Crystal & Symmetry & Case & Functional & Cell volume per atom [Å^3/atom] & experiment \\
\hline
Ge3Si5C8 & P3m1, trigonal & - & PET-MAD-S 1.6 (machine-learned potential) & 10.9 & - \\
Y2InCu3O6 & C2/m, monoclinic & - & PET-MAD-S 1.6+D3(BJ) (machine-learned potential) & 14.6 & - \\
SiP & R-3m, rhombohedral & under 1.5 GPa pressure & optPBE-vdW & 20.3 & SiP (Cmc21) at ambient pressure: volume 20.64 Å³/atom (293 K, diffraction) \\
InGa3Al4N8 & P3m1, trigonal & - & PET-MAD-S 1.6 (machine-learned potential) & 11.4 & - \\
Li2GeF6 & P-31m, trigonal & - & HSE06 & 9.9 & Li2GeF6 (P321): volume 10.48 Å³/atom (diffraction) \\
GeSnSSe & Cm & - & vdW-DF-cx & 23.7 & - \\
HfZr3N & Pm-3m, cubic & - & PET-OMAD-S (machine-learned potential) & 18.2 & - \\
alpha-Ga2O3 & - & +3% uniaxial strain parallel to [1-100] & r2SCAN & 9.8 & unstrained Ga2O3 (C2/m): volume 10.44 Å³/atom (273 K, diffraction) \\
WN2 & P-6m2, hexagonal & - & MS1 & 9.6 & WN2 (R-3m): volume 13.18 Å³/atom (diffraction) \\
Y2ScCu & P4mm, tetragonal & - & HSE06 & 25.6 & - \\
InGaAs2 & Cm, monoclinic & biaxial ε∥ = +1.5%, (001) plane & LDA & 25.3 & - \\
Ca3PI3 & Pmm2, orthorhombic & - & PBEsol & 38.5 & Ca3PI3 (I4132): volume 33.35 Å³/atom (diffraction) \\